Simulation summary

## pyrite IrO2(110) slab, slab thickness = 6.9 Å
PBEsol results
work function: 5.3 eV

## CuO2Sn in P4mm, atomically thin sheet, 2-layer
r2SCAN+D3(BJ) results
remark: doubtful
work function: 5.4 eV

## Sr2InPO6 in Fm-3m
PBEsol results
unit cell dimension a: 7.698 Å
crystal density: 6.073 g/cm3
nearest-neighbor distance averaged over all atoms: 1.968 Å
minimum interatomic distance: 1.728 Å

## MnCoSi in Pnma
LDA results
E_f: -0.4 eV/atom

## Li in Im-3m, neutral C interstitial, 54-atom cell, from the pure elements
PET-OMat-S (machine-learned potential) results
defect formation energy: 1.5 eV

## AlGaInSb3(11-20) slab in P3m1, slab thickness = 4.4 Å
HSE06 results
electron affinity (EA): 3.5 eV

## SeZn in P4/nmm
LDA results
Hill shear modulus: 19.94 GPa
Young's modulus (Voigt–Reuss–Hill average): 48.95 GPa
single-crystal elastic constant C11: 98.15 GPa
single-crystal elastic constant C12: 15.62 GPa
single-crystal elastic constant C13: 18.94 GPa
single-crystal elastic constant C33: 24.14 GPa
observed: SeZn (F-43m): shear modulus = 29 GPa (polycrystal, 298 K), Young's modulus = 68.9 GPa (CVD material)

## TaSe2 in P63/mmc, sheet, 1 layer
PET-OMAD-S (machine-learned potential) results
remark: doubtful: it includes the strain energy of another functional's geometry
E_f: -0.8 eV/atom

## ordered Hf0.5Ti0.5WO4 in Cmmm
PBEsol results
unit cell dimension a: 6.682 Å
lattice constant b: 6.879 Å
c lattice constant: 5.882 Å
crystal density: 8.868 g/cm3
nearest-neighbor distance averaged over all atoms: 1.986 Å
minimum interatomic distance: 1.933 Å

## ordered In0.5Ga0.5P0.25Sb0.25As0.5 in C2
PET-MAD-S 1.6+D3(BJ) (machine-learned potential) results
cell volume per atom: 26 Å³ per atom

## ordered Al0.5In0.5GaS3 in R3
PET-OMAD-S (machine-learned potential) results
bulk modulus: 88 GPa

## ordered Si1.5Ge0.5C in Pmm2, point defect In_Si (site 2 of 4), 1 out of 12
PBEsol results
electronic DOS in a window of about ±0.4 eV centered on the Fermi energy: 0.115 states/eV per atom

## ordered In0.5Al0.25Ga0.25P0.75As0.25 in Cm
MACE-MPA-0 (machine-learned potential) results
speed of sound (shear waves, polycrystal): 2.845 km/s
ΘD (elastic): 326.9 K

## NbWSe2Te2 in P-6m2, Ta substituting for W, 11.1% Ta
rev-vdW-DF2 results
remark: doubtful
electronic DOS in a window of about ±0.4 eV centered on the Fermi energy: 0.553 states/eV per atom

## FeNi in P4mm
PBE results
cell volume per atom: 11 Å³ per atom
observed: FeNi (P4/mmm): volume = 11.49 Å³/atom (diffraction)

## NbTe4W, atomically thin sheet, +3% in-plane biaxial strain
r2SCAN results
calculated width of the largest electronic gap close to EF: 0.662 eV
calculated HOMO-LUMO energy gap ΔEHL: 0.000 eV

## ilmenite-type MnNiO3 in R-3, (0001) surface, 9.1 Å film
PBEsol results
remark: not the ground state; doubtful: it includes the strain energy of another functional's geometry
E_surf: 1.0 J/m2

## RuNiAl2 in P4/mmm, (110) surface, 4.2 Å film
PBEsol results
electronic DOS in a window of about ±0.2 eV centered on the Fermi energy: 0.847 states/eV per atom

## Ga2InSe3 in Cm
r2SCAN+D3(BJ) results
cell volume per atom: 26 Å³ per atom

## AlN3ScY in P3m1, point defect S_N (next to 3 Al and 3 Sc), 1 out of 12
PBE results
substitution energy E_sub: 0.9 eV

## ordered In0.5GaAl0.5O3 in R3, neutral point defect V_In, 40-site supercell, all Δμ = 0 relative to the elemental phases
PBEsol results
remark: doubtful: it includes the strain energy of another functional's geometry
defect formation energy: 8.4 eV

## IrK4O4 in I4/m
LDA results
highest spin moment of any atom: 1.535 μ_B

## Sn2GeSi3N8 in Pm
PBEsol results
Sn–neighbour distance averaged over the 4 closest atoms: 2.005 Å

## BiMg, (11-20)-oriented slab, film thickness ~9 Å
r2SCAN+D3(BJ) results
work function: 3.6 eV